With PBEsol, we obtain for In₅N₂As₃ (space group #5) (under biaxial strain of -0.5% in the (001) plane) a volume of 22 Å³ per atom.
Calculations on thortveitite-type indium germanate (under biaxial strain of +2.4% in the (010) plane) with HSE06@PBE yield a theoretical band gap of 3.3 eV. Experimentally, unstrained In2Ge2O7 (C2/m) has a band gap of 4.43 eV.
With r2SCAN, we obtain for CaAl2ZrO6 (space group P4/mmm) a density of 4.804 g/cm³, a mean distance to the nearest neighbour of 1.967 Å, a lattice constant a of 3.642 Å, a lattice constant c of 7.331 Å and a mean distance from the Ca site to its 12 nearest neighbours of 2.679 Å.
Calculations on manganese nickel nitride (space group #221) (uniaxial [001] strain of -0.75%) with PBEsol yield a volume of 10 Å³ per atom. As measured, unstrained Mn3NiN (Pm-3m) has a volume of 11.74 Å³/atom (diffraction).
Calculations on ScY₂AsN₄ (space group #25) (pressure: 2 GPa) with PBE yield a longest distance from N to its first shell of neighbours of 2.372 Å and a change in volume of -1.492 %.
With PBEsol, we obtain for hafnium silicate (space group #65) a theoretical smallest direct gap of 1.732 eV.
With rev-vdW-DF2, we obtain for CuGeSb₂Te₅ (space group #156) (uniaxial [11̄00] strain of -1%) a volume of 28 Å³ per atom.
With revTPSS, we obtain for Cd₂CoTeO₆ (space group #225) (in the unit cell of CoPb₂TeO₆) a magnetic moment of 0.3 μB per atom.